MgNiP2O7 [C2], neutral O vacancy (site 3 of 4), 33-atom cell by DD-r²SCANH (remark: doubtful) → theoretical largest E_g near the Fermi energy 5.850 eV
Ga5Al2P3As4 [P1] by hybrid DFT (HSE06) → theoretical largest E_g near the Fermi energy 2.117 eV, theoretical highest occupied to lowest unoccupied eigenvalue gap 2.117 eV
GaAlB2As4 [Amm2], substitutional In impurity at the Al site, site fraction 1/4 by hybrid DFT (HSE06) → theoretical largest E_g near the Fermi energy 1.280 eV, theoretical highest occupied to lowest unoccupied eigenvalue gap 1.280 eV
CdSiP2 [I-42d] by hybrid DFT (HSE06) → theoretical largest E_g near the Fermi energy 1.999 eV, theoretical highest occupied to lowest unoccupied eigenvalue gap 1.999 eV; vs expt.: band gap 2.3 eV (chalcopyrite)
In7P4As3 [Cm], neutral missing In atom (site 1 of 7), supercell of 42 atoms by hybrid DFT (HSE06) (remark: doubtful: the moment doesn't fit the electron count, so bands are partly filled on this k-mesh) → theoretical largest E_g near the Fermi energy 0.612 eV, theoretical highest occupied to lowest unoccupied eigenvalue gap 0.000 eV, net magnetic moment of the simulation cell (spin only) 0.747 Bohr magnetons, largest local magnetic moment (spin contribution) 0.147 Bohr magnetons
CdNiC2O6 [R-3], neutral Cd vacancy, 40-atom cell by revM11 → theoretical largest E_g near the Fermi energy 4.658 eV, net magnetic moment of the simulation cell (spin only) 6 Bohr magnetons, largest local magnetic moment (spin contribution) 1.771 Bohr magnetons
Ga3AlB3N7 [R3m], substitutional O impurity at the N site (site 7 of 7), O doping level: 14.3% by B1WC (remark: doubtful) → theoretical largest E_g near the Fermi energy 0.706 eV
orthorhombic SrHfO3 [Pnma], substitutional P impurity at the O site (site 1 of 2), site fraction 1/24 by hybrid DFT (HSE06) → theoretical largest E_g near the Fermi energy 2.300 eV, theoretical highest occupied to lowest unoccupied eigenvalue gap 1.577 eV, net magnetic moment of the simulation cell (spin only) 1 Bohr magnetons, largest local magnetic moment (spin contribution) 0.487 Bohr magnetons; vs expt.: SrHfO3 (Pnma): band gap 6.1 eV (film, spectroscopic ellipsometry)
SrCa2As2 [P-3m1] by r²SCAN0 → theoretical largest E_g near the Fermi energy 3.079 eV, theoretical highest occupied to lowest unoccupied eigenvalue gap 3.079 eV
A-type Y2O3 by hybrid DFT (HSE06) → theoretical largest E_g near the Fermi energy 5.751 eV, theoretical highest occupied to lowest unoccupied eigenvalue gap 5.751 eV; vs expt.: Y2O3 (bixbyite, Ia-3): band gap 5.5 eV
Zn6S5Se [C2], neutral missing S atom (site 2 of 3), supercell of 36 atoms by PBE0 → theoretical largest E_g near the Fermi energy 3.505 eV, theoretical highest occupied to lowest unoccupied eigenvalue gap 3.505 eV
LiBr [P4_2/mnm], substitutional Te impurity at the Br site, site fraction 1/16 by PBEsol+D3(BJ) → theoretical largest E_g near the Fermi energy 3.282 eV, theoretical highest occupied to lowest unoccupied eigenvalue gap 0.344 eV; vs expt.: undoped LiBr (Fm-3m): band gap 7.6 eV
Mg2ScSbO6 [R3], neutral Mg vacancy (site 2 of 2), 40-atom cell by DD-r²SCANH → theoretical largest E_g near the Fermi energy 4.715 eV, theoretical highest occupied to lowest unoccupied eigenvalue gap 1.118 eV, net magnetic moment of the simulation cell (spin only) 2 Bohr magnetons, largest local magnetic moment (spin contribution) 0.331 Bohr magnetons
Mg2ZnSSe2 [Cmc2_1], substitutional Cu impurity at the Zn site, site fraction 1/8 by WC → theoretical largest E_g near the Fermi energy 1.884 eV, theoretical highest occupied to lowest unoccupied eigenvalue gap 0.000 eV
MgS [Pmmn], neutral Mg vacancy (site 2 of 2), 72-atom cell by hybrid DFT (HSE06) → theoretical largest E_g near the Fermi energy 3.110 eV, net magnetic moment of the simulation cell (spin only) 2 Bohr magnetons, largest local magnetic moment (spin contribution) 0.407 Bohr magnetons
KTaN2 [I-42d], substitutional O impurity at the N site, site fraction 1/16 by DFT-LDA → theoretical largest E_g near the Fermi energy 2.435 eV, theoretical highest occupied to lowest unoccupied eigenvalue gap 0.000 eV; vs expt.: undoped KTaN2 (Pbca): band gap 2.5 eV (powder, diffuse reflectance)
pyrite-type MgO2 by evGW0@r²SCAN → theoretical largest E_g near the Fermi energy 8.563 eV, theoretical highest occupied to lowest unoccupied eigenvalue gap 8.563 eV; vs expt.: MgO2 (Pa-3): optical gap 4.41 eV (nanostructure, UV-Vis absorption)
Zn2PN3 [Cmc21], Hg substituting for Zn, 25% Hg by optB86b-vdW → theoretical largest E_g near the Fermi energy 1.516 eV, theoretical highest occupied to lowest unoccupied eigenvalue gap 1.516 eV; vs expt.: undoped Zn2PN3 (Cmc21): band gap 3.7 eV (powder, diffuse reflectance)
Pb7S2Se5 [C2/m], substitutional Bi impurity at the S site, site fraction 1/6 by hybrid DFT (HSE06) → theoretical largest E_g near the Fermi energy 0.549 eV, theoretical highest occupied to lowest unoccupied eigenvalue gap 0.000 eV
SrLa2O4 [Fd-3m] by HSE12 → theoretical largest E_g near the Fermi energy 5.585 eV, theoretical highest occupied to lowest unoccupied eigenvalue gap 5.585 eV
CaMn2NAs [Cmcm], neutral antisite As on the N sublattice, supercell of 30 atoms by hybrid DFT (HSE06) → theoretical largest E_g near the Fermi energy 1.366 eV, theoretical highest occupied to lowest unoccupied eigenvalue gap 1.366 eV, net magnetic moment of the simulation cell (spin only) 0.000 Bohr magnetons, largest local magnetic moment (spin contribution) 3.837 Bohr magnetons
Cs2AsBr5 [I4mm] by evGW@r²SCAN → theoretical largest E_g near the Fermi energy 4.997 eV, theoretical highest occupied to lowest unoccupied eigenvalue gap 4.997 eV
As2Se3, two-dimensional (2D) nanosheet by HISS → theoretical largest E_g near the Fermi energy 1.381 eV, theoretical highest occupied to lowest unoccupied eigenvalue gap 1.381 eV
MgCdIn4O8 [R3m], neutral Mg-on-In antisite (6-fold site), 28-atom cell by hybrid DFT (HSE06) → theoretical largest E_g near the Fermi energy 1.421 eV, theoretical highest occupied to lowest unoccupied eigenvalue gap 0.417 eV, net magnetic moment of the simulation cell (spin only) 1 Bohr magnetons, largest local magnetic moment (spin contribution) 0.340 Bohr magnetons